| formula | space group | case | functional | result | measured |
|---|---|---|---|---|---|
| WSSe | P-6m2 | - | rev-vdW-DF2 | single-crystal elastic constant C33 51.02 GPa; single-crystal elastic constant C44 15.45 GPa; VRH Poisson's ratio 0.213 | - |
| hafnium disilicide | P6422 | - | PBE | single-crystal elastic constant C33 367.9 GPa; single-crystal elastic constant C44 80.60 GPa | - |
| RbLiS | P63/mmc | on the lattice of KLiS | PBEsol | single-crystal elastic constant C33 55.20 GPa; single-crystal elastic constant C44 28.69 GPa; VRH Poisson's ratio 0.262; polycrystalline longitudinal elastic wave velocity vl 4.886 km/s; transverse acoustic velocity vT in polycrystalline form 2.774 km/s; Debye temperature from elastic wave velocities 326.5 K | - |
| Ba2PbSn3O9 | P4/mmm | - | PBE | single-crystal elastic constant C33 254.5 GPa; single-crystal elastic constant C44 83.06 GPa; VRH Poisson's ratio 0.245; polycrystalline longitudinal elastic wave velocity vl 5.762 km/s; transverse acoustic velocity vT in polycrystalline form 3.347 km/s; Debye temperature from elastic wave velocities 454.4 K | - |
| WMoS4 | P-6m2 | - | rev-vdW-DF2 | single-crystal elastic constant C33 52.69 GPa; single-crystal elastic constant C44 17.12 GPa; VRH Poisson's ratio 0.212 | - |
| wurtzite silicon carbide | - | - | optB88-vdW | single-crystal elastic constant C33 538.6 GPa; single-crystal elastic constant C44 154.2 GPa; VRH Poisson's ratio 0.157; theoretical Vickers hardness (Hv, empirical model) 28.43 GPa; polycrystalline longitudinal elastic wave velocity vl 12.09 km/s; transverse acoustic velocity vT in polycrystalline form 7.710 km/s | SiC (phase not stated): hardness 2500 kgf/mm², longitudinal speed of sound 12.2 km/s (ceramic, average over several tests, plate impact tests), transverse speed of sound 7485 m/s (ceramic); SiC (α (mainly 6H), P63mc): Poisson's ratio 0.16 (ceramic, pressureless sintered with B, residual graphite, density 3.163 g/cm3, ultrasonic wave speeds) |
| tetragonal rutile tin dioxide | - | - | LDA+U | single-crystal elastic constant C33 401.9 GPa; single-crystal elastic constant C44 83.19 GPa; VRH Poisson's ratio 0.325; polycrystalline longitudinal elastic wave velocity vl 6.493 km/s; transverse acoustic velocity vT in polycrystalline form 3.304 km/s; Debye temperature from elastic wave velocities 479.0 K | C33 449.6 GPa (single crystal), C44 103.1 GPa (single crystal, 300 K), Poisson's ratio 0.29 (298 K), longitudinal speed of sound 7.062 km/s (rutile, 298 K, Hill average from single-crystal constants, ultrasonic pulse), transverse speed of sound 3.818 km/s (rutile, 298 K, Hill average from single-crystal constants, ultrasonic pulse), Debye temperature 570 K |
| NaNbO3 | R3c | - | r2SCAN | single-crystal elastic constant C33 199.7 GPa; single-crystal elastic constant C44 40.80 GPa; VRH Poisson's ratio 0.307; polycrystalline longitudinal elastic wave velocity vl 6.446 km/s; transverse acoustic velocity vT in polycrystalline form 3.401 km/s; Debye temperature from elastic wave velocities 494.9 K | - |